First-principles data

| Formula | Symmetry | System | Functional | Result | experiment |
|---|---|---|---|---|---|
| Al$_2$In$_4$P$_5$As | P3m1 | +1.6% biaxial strain in the (0001) plane | vdW-DF-C09 | calculated minimum direct energy gap 0.852 eV | - |
| ZnPbTe$_2$ | R3m | - | LDA | calculated minimum direct energy gap 0.883 eV | - |
| Sn$_4$H$_8$N$_2$S$_2$ | C2/c | - | HSE06 | calculated minimum direct energy gap 2.836 eV | - |
| In2Ga3P4As | Cm | at 4 GPa | evGW@r2SCAN | calculated minimum direct energy gap 2.236 eV | - |
| ZnAl2GeO6 | R3 | - | GGA-PBEsol | calculated minimum direct energy gap 3.497 eV | - |
| HgPbS$_2$ | I$\bar{4}$2d | - | r2SCANh | calculated minimum direct energy gap 2.092 eV | - |
| WHf$_3$N$_6$ | Cmc2$_1$ | - | vdW-DF3-opt2 | calculated minimum direct energy gap 1.978 eV | - |
| chalcopyrite-type CuPN$_2$ | - | -1.2% biaxial strain in the (001) plane | HSE06 | calculated minimum direct energy gap 3.752 eV; optical transition energy (median) 10.21 eV; E$_{strain}$ 2.647 meV per atom; ⟨σ$_∥$⟩ (tension positive) -3.408 GPa | - |
| ZnMgO$_2$ | Pna2$_1$ | - | rSCAN | calculated minimum direct energy gap 2.704 eV | ZnMgO2 (alloy, P63mc): band gap 4.5 eV (film) |
| PbGe2Cl6 | C2/m | -3% uniaxial strain along [100], other dimensions held | HSE06 | calculated minimum direct energy gap 3.717 eV; hole conductivity effective mass (directional harmonic mean) 1.980 m_e | - |
| SnHf$_4$S$_7$Se$_3$ | P3m1 | - | HSE06+D3(BJ) | calculated minimum direct energy gap 2.082 eV | - |
| Zn$_3$Mg$_4$O$_7$ | R$\bar{3}$m | -2% biaxial strain in the (0001) plane | GGA-PBEsol | calculated minimum direct energy gap 2.436 eV | - |